Computed values

Experiment gives YVO4 (I41/amd) a highest zone-centre phonon of 890 cm⁻¹ (spontaneous Raman). At the r²SCAN level, zircon-type YVO$_{4}$ shows an ω$_{max}$(Γ) without LO-TO splitting of 914 1/cm, a frequency of the most intense Raman mode in the 120–400 cm⁻¹ range of 382 1/cm, a Raman scattering efficiency of the strongest peak in the 120–400 cm⁻¹ range of 251.2 10⁻⁹ per cm and steradian, a combined scattering efficiency of all Raman peaks from 120 to 400 cm⁻¹ (longitudinal optical phonons omitted) of 481.1 10⁻⁹ per cm and steradian and an area of the most intense Raman band in the 120–400 cm⁻¹ range as a percentage of the full-spectrum area of 24 %.
According to r²SCAN+rVV10, Na$_{3}$OBr antiperovskite has an ω$_{max}$(Γ) without LO-TO splitting of 396 1/cm, a frequency ω of the phonon with the highest infrared intensity of 396 1/cm, a fraction of the total IR intensity in the strongest line of 59 %, an integrated intensity of the strongest infrared band of 657 km/mol per formula unit and a total IR intensity per unit volume of 12.20 km/mol per Å³.
According to r²SCAN, PbLaO2Br in Cmcm has an ω$_{max}$(Γ) without LO-TO splitting of 527 1/cm, a frequency of the most intense Raman mode in the 120–400 cm⁻¹ range of 172 1/cm, a Raman scattering efficiency of the strongest peak in the 120–400 cm⁻¹ range of 317.7 10⁻⁹ per cm and steradian, a combined scattering efficiency of all Raman peaks from 120 to 400 cm⁻¹ (longitudinal optical phonons omitted) of 562.7 10⁻⁹ per cm and steradian and an area of the most intense Raman band in the 120–400 cm⁻¹ range as a percentage of the full-spectrum area of 37 %.
According to r²SCAN+rVV10, tetragonal LiInBr$_{4}$ in I-4 has an ω$_{max}$(Γ) without LO-TO splitting of 325 1/cm, a frequency of the most intense Raman mode in the 120–400 cm⁻¹ range of 189 1/cm, a Raman scattering efficiency of the strongest peak in the 120–400 cm⁻¹ range of 514.8 10⁻⁹ per cm and steradian, a combined scattering efficiency of all Raman peaks from 120 to 400 cm⁻¹ (longitudinal optical phonons omitted) of 568.7 10⁻⁹ per cm and steradian and an area of the most intense Raman band in the 120–400 cm⁻¹ range as a percentage of the full-spectrum area of 40 %.
At the r²SCAN level, NaTl4 in C2/m shows an ω$_{max}$(Γ) without LO-TO splitting of 112 1/cm, a lowest optic-mode frequency ω$_{opt}$,min of 19 1/cm and an in-phase vibration frequency of Na and its periodic replicas of 96 1/cm.
As measured, Rb2TeCl6 (Fm-3m) has a highest zone-centre phonon of 300 cm⁻¹ (powder, Raman). According to r²SCAN+rVV10, vacancy-ordered double perovskite Rb$_{2}$TeCl$_{6}$ has an ω$_{max}$(Γ) without LO-TO splitting of 297 1/cm, a frequency of the most intense Raman mode in the 120–400 cm⁻¹ range of 141 1/cm, a Raman scattering efficiency of the strongest peak in the 120–400 cm⁻¹ range of 1425.9 10⁻⁹ per cm and steradian, a combined scattering efficiency of all Raman peaks from 120 to 400 cm⁻¹ (longitudinal optical phonons omitted) of 2412.1 10⁻⁹ per cm and steradian and an area of the most intense Raman band in the 120–400 cm⁻¹ range as a percentage of the full-spectrum area of 58 %.
At the r²SCAN level, rhombohedral La$_{2}$Zn$_{17}$ in R-3m shows an ω$_{max}$(Γ) without LO-TO splitting of 233 1/cm, a lowest optic-mode frequency ω$_{opt}$,min of 72 1/cm and an in-phase vibration frequency of La and its periodic replicas of 123 1/cm.
At the r²SCAN+rVV10 level, cubic LiSr$_{2}$CuH$_{6}$ in Fm-3m shows an ω$_{max}$(Γ) without LO-TO splitting of 1285 1/cm.
At the r²SCAN level, tetragonal InPS$_{4}$ in I-4 shows an ω$_{max}$(Γ) without LO-TO splitting of 546 1/cm, a frequency ω of the phonon with the highest Raman intensity of 265 1/cm, a Raman scattering efficiency of the strongest peak above 50 cm⁻¹ of 1968.9 10⁻⁹ per cm and steradian, a total Raman scattering efficiency above 50 cm⁻¹ (excluding LO modes) of 3942.5 10⁻⁹ per cm and steradian and an area fraction of the most intense Raman band among all bands above 50 cm⁻¹ (excluding longitudinal modes) of 50 %.
According to r²SCAN, tetragonal SrCd$_{2}$Ga$_{2}$ in I4/mmm has an ω$_{max}$(Γ) without LO-TO splitting of 214 1/cm, a lowest optic-mode frequency ω$_{opt}$,min of 67 1/cm and an in-phase vibration frequency of Sr and its periodic replicas of 96 1/cm.
At the r²SCAN level, tetragonal KLiTe in P4/nmm shows an ω$_{max}$(Γ) without LO-TO splitting of 332 1/cm, a frequency ω of the phonon with the highest Raman intensity of 112 1/cm, a Raman scattering efficiency of the strongest peak above 50 cm⁻¹ of 71.0 10⁻⁹ per cm and steradian, a total Raman scattering efficiency above 50 cm⁻¹ (excluding LO modes) of 137.4 10⁻⁹ per cm and steradian and an area fraction of the most intense Raman band among all bands above 50 cm⁻¹ (excluding longitudinal modes) of 52 %.
At the r²SCAN+rVV10 level, cubic CsTlThCl$_{6}$ in F-43m shows an ω$_{max}$(Γ) without LO-TO splitting of 316 1/cm.
At the r²SCAN+rVV10 level, rhombohedral KCoO$_{2}$ in R-3m shows an ω$_{max}$(Γ) without LO-TO splitting of 594 1/cm, a frequency ω of the phonon with the highest Raman intensity of 489 1/cm, a Raman scattering efficiency of the strongest peak above 50 cm⁻¹ of 316.1 10⁻⁹ per cm and steradian, a total Raman scattering efficiency above 50 cm⁻¹ (excluding LO modes) of 353.9 10⁻⁹ per cm and steradian and an area fraction of the most intense Raman band among all bands above 50 cm⁻¹ (excluding longitudinal modes) of 89 %.
At the r²SCAN+rVV10 level, cubic Cs$_{2}$AgRhCl$_{6}$ in Fm-3m shows an ω$_{max}$(Γ) without LO-TO splitting of 307 1/cm, a frequency ω of the phonon with the highest Raman intensity of 307 1/cm, a Raman scattering efficiency of the strongest peak above 50 cm⁻¹ of 11265.7 10⁻⁹ per cm and steradian, a total Raman scattering efficiency above 50 cm⁻¹ (excluding LO modes) of 20471.2 10⁻⁹ per cm and steradian and an area fraction of the most intense Raman band among all bands above 50 cm⁻¹ (excluding longitudinal modes) of 55 %.
At the r²SCAN level, hexagonal BaPd$_{5}$ in P6/mmm shows an ω$_{max}$(Γ) without LO-TO splitting of 222 1/cm, a lowest optic-mode frequency ω$_{opt}$,min of 58 1/cm and an in-phase vibration frequency of Ba and its periodic replicas of 87 1/cm.
At the r²SCAN level, monoclinic RbSbCl$_{3}$F in P2$_{1}$/m shows an ω$_{max}$(Γ) without LO-TO splitting of 559 1/cm, a frequency of the most intense Raman mode in the 120–400 cm⁻¹ range of 274 1/cm, a Raman scattering efficiency of the strongest peak in the 120–400 cm⁻¹ range of 1723.5 10⁻⁹ per cm and steradian, a combined scattering efficiency of all Raman peaks from 120 to 400 cm⁻¹ (longitudinal optical phonons omitted) of 2381.2 10⁻⁹ per cm and steradian and an area of the most intense Raman band in the 120–400 cm⁻¹ range as a percentage of the full-spectrum area of 61 %.